{"formula": "tetragonal SrPbSe2", "sg": "P4/mmm", "xc": "WC", "θD^el [K]": 221.2}
{"formula": "B3 beryllium telluride", "case": "(111) biaxial strain, ε = +1%", "xc": "PBEsol on HSE06 bands + SOC", "300 K electron mobility averaged over x, y and z [cm2/V·s]": 336.4, "average electron mobility in the strained plane at room temperature [cm2/V·s]": 351.2, "out-of-plane component of the electron mobility μn under in-plane strain (300 K) [cm2/V·s]": 306.8, "orientation-averaged mobility of holes at room temperature [cm2/V·s]": 565.1, "μp (∥ strained plane, avg., 300 K) [cm2/V·s]": 393.7, "hole mobility μh normal to the plane of strain at room temperature [cm2/V·s]": 908.0, "measured": "unstrained BeTe (zincblende, F-43m): hole mobility 20 cm²/(V s) (298 K)"}
{"formula": "tetragonal CdCo3O4", "sg": "P-4m2", "xc": "GGA-PBEsol", "remark": "not the ground state", "magnetic moment per atom [Bohr magnetons per atom]": 1.00}
{"formula": "ilmenite-type zinc tin trioxide", "xc": "GGA-PBEsol", "enthalpy of formation [eV atom⁻¹]": -1.58}
{"formula": "monoclinic PbZn4S3Se2", "sg": "C2/m", "xc": "PET-OMat-S (machine-learned potential)", "enthalpy of formation [eV atom⁻¹]": -0.46}
{"formula": "VPd2", "sg": "Immm", "case": "-0.8% uniaxial strain along [001]", "xc": "PET-MAD-S 1.6 (machine-learned potential)", "E_strain [meV per atom]": 0.460, "uniaxial stress (tension positive) [GPa]": -1.314}
{"formula": "monoclinic CdHg2ZnS4", "sg": "Cm", "case": "-1% axial strain in the [100] direction", "xc": "PET-OMat-S (machine-learned potential)", "remark": "without LO-TO splitting", "maximum zone-center phonon frequency (no LO-TO splitting) [cm^-1]": 296}
{"formula": "trigonal CsLiPtF6", "sg": "P312", "xc": "r²SCAN", "remark": "doubtful", "electron effective mass m* [m0]": 4.99}
{"formula": "triclinic Cs2Na2HfSe3S", "sg": "P1", "xc": "r²SCAN", "electron effective mass m* [m0]": 0.49}
{"formula": "kesterite-type copper zinc tin sulphide", "case": "-4.5% axial strain in the [001] direction", "xc": "HSE06", "calculated band gap [eV]": 1.25}
{"formula": "perovskite LiNiH3", "xc": "r²SCAN+rVV10", "electronic density of states near the Fermi level (within about 0.2 eV) [states/eV per atom]": 0.139}
{"formula": "hexagonal potassium diiodoaurate(I)", "sg": "P6_3/mmc", "xc": "GGA-PBEsol", "mean high-frequency relative permittivity": 2.817, "n∞ (orientational average)": 1.678, "optical anisotropy Δn (ne − no)": 0.400}
{"formula": "monoclinic AuAg2", "sg": "C2/m", "case": "(001) biaxial strain, ε = -0.75%", "xc": "GGA-PBEsol", "lowest zone-center optical phonon frequency (negative if imaginary) [cm^-1]": 51.55}
{"formula": "Al3Pt", "sg": "Pm-3m", "xc": "GGA-PBEsol", "lowest zone-center optical phonon frequency (negative if imaginary) [cm^-1]": 103.1}
{"formula": "Li2BaSrP2", "sg": "Imm2", "xc": "PET-OMAD-S (machine-learned potential)", "cell volume per atom [Å³ per atom]": 23.2}
{"formula": "InGaAs2", "sg": "P4/nmm", "xc": "r²SCAN", "highest Γ-point phonon frequency of the simulation cell [cm^-1]": 246.8}
{"formula": "tetragonal TaPtZn2", "sg": "P4mm", "xc": "r²SCAN", "cell volume per atom [Å³ per atom]": 15.0}
{"formula": "orthorhombic NbRuIrCo", "sg": "Pmmm", "xc": "GGA-PBEsol", "electronic density of states near the Fermi level (within about 0.2 eV) [states/eV per atom]": 0.831, "avg. Fermi velocity vF [10⁵ m/s]": 4.123, "VRH shear modulus G [GPa]": 162.1, "Hill Young's modulus EH [GPa]": 411.9, "ħω_p (directional average) [eV]": 5.748, "orientationally averaged ρλ figure of merit [10⁻¹⁶ Ω m²]": 7.240}
{"formula": "MnAlF5", "sg": "Immm", "case": "+2.4% biaxial strain in the (100) plane, other dimensions held", "xc": "HSE06", "remark": "without LO-TO splitting", "maximum zone-center phonon frequency (no LO-TO splitting) [cm^-1]": 651}
{"formula": "Cd2ZnSe3", "sg": "I-4m2", "case": "at 1.5 GPa", "xc": "GGA-PBEsol", "lowest zone-center optical phonon frequency (negative if imaginary) [cm^-1]": 39.03, "isotropic average of the lattice thermal conductivity tensor at room temperature [W/(m K)]": 4.774, "300 K lattice thermal conductivity (LTC) transverse to the c axis [W/(m K)]": 5.204, "average lattice thermal conductivity of the isotopically pure crystal at room temperature [W/(m K)]": 4.870, "measured": "Cd2ZnSe3 (alloy, P63mc) at ambient pressure: thermal conductivity 2.449 W/(m K) (295 K, photopyroelectric diffusivity and effusivity)"}
{"formula": "AuGeAs2", "sg": "C2/m", "case": "at 5 GPa", "xc": "AM05", "electronic density of states near the Fermi level (within about 0.2 eV) [states/eV per atom]": 0.332, "avg. Fermi velocity vF [10⁵ m/s]": 9.269}
{"formula": "rutile SnO2", "sg": "P42/mnm", "xc": "GGA-PBEsol", "cell volume per atom [Å³ per atom]": 12.2, "measured": "volume 11.91 Å³/atom (diffraction)"}
{"formula": "tetragonal AuIn", "sg": "I4_1/amd", "xc": "HSE06", "cell volume per atom [Å³ per atom]": 20.4}
{"formula": "LaRhTe", "sg": "F-43m", "case": "on the lattice of ScRhTe", "xc": "HSEsol+SOC", "calculated band gap [eV]": 1.17}
{"formula": "cubic W3Mo", "sg": "Pm-3n", "xc": "HSE06", "calculated band gap [eV]": 0.00}
{"formula": "orthorhombic Mg3O2Se", "sg": "Immm", "xc": "PBEsol+D3(BJ)", "enthalpy of formation [eV atom⁻¹]": -2.02}
{"formula": "orthorhombic InGaP2", "sg": "Cmmm", "xc": "GGA-PBEsol", "cell volume per atom [Å³ per atom]": 23.9}
{"formula": "rhombohedral CrPbS2", "sg": "R-3m", "xc": "HSE06", "calculated band gap [eV]": 0.00}
{"formula": "cubic Cs2AgTlCl6", "sg": "Fm-3m", "xc": "r²SCAN", "enthalpy of formation [eV atom⁻¹]": -1.49}
{"formula": "Cu5Ag", "sg": "P-6m2", "xc": "HISS", "calculated band gap [eV]": 0.00}
{"formula": "trigonal NaLi2YP2", "sg": "P-3m1", "xc": "MACE-MPA-0 (machine-learned potential)", "remark": "without LO-TO splitting", "maximum zone-center phonon frequency (no LO-TO splitting) [cm^-1]": 441}
{"formula": "rhombohedral MgCdZn2Te4", "sg": "R3m", "xc": "r²SCAN+D3(BJ)", "calculated band gap [eV]": 1.47}